How well do first-principles methods describe β-Tl4CrI6?

### Volume
| source | value | notes |
|---|---|---|
| r2SCAN+U+rVV10 | 36.16 Å³/atom | calculated |
| expt. | 35.57 Å³/atom | diffraction |